Calculated properties

According to MS2, CrFeHgZn [P4mm, #99] (at 4 GPa) (remark: not the ground state) has a computed band gap of 0.00 eV.
According to PBE0, Li3BiS3 [R3c, #161] has a computed band gap of 4.15 eV.
At the r2SCAN meta-GGA level, CuIn3As2Se2 [P-4m2, #115] (+1.5% uniaxial deformation along [110]) shows a computed band gap of 0.00 eV.
At the rSCAN level, Li2GeMoO6 [R-3, #148] (at 2 GPa) shows a computed band gap of 2.64 eV.
At the DFT (PBEsol) level, Na2ScBiSb [P4/nmm, #129] (+2.4% equibiaxial strain in (001)) shows a computed band gap of 0.00 eV.
At the DFT (PBEsol) level, ordered In0.75Al0.25Sb [Pmm2, #25] (remark: doubtful: the gap is so narrow that the bands may be crossed or inverted) shows a computed band gap of 0.12 eV.
At the GW (G0W0 from PBE) level, Be3ZnO4 [Amm2, #38] (+2.25% uniaxial deformation along [010]) shows a computed band gap of 5.83 eV.
At the MS2 level, RbSnBr2I [P4/mmm] shows a computed band gap of 0.33 eV.
According to GLLB-SC, Cd2ZnSe3 [I-4m2, #119] (+1% equibiaxial strain in (001)) has a computed band gap of 1.54 eV. When unstrained Cd2ZnSe3 (alloy, P63mc) is measured, the band gap is 1.99 eV (295 K, photoluminescence).
According to PBEsol+D3, zinc-blende ZnS has a computed band gap of 2.20 eV. Experimentally, ZnS (F-43m) has a band gap of 3.7 eV (295 K, optical transmission).
At the RPBE level, GeSi11 [Pmm2, #25] shows a computed band gap of 0.61 eV.
At the r²SCAN+rVV10 level, NaLiTaNbO6 [R3, #146] shows a computed band gap of 3.75 eV.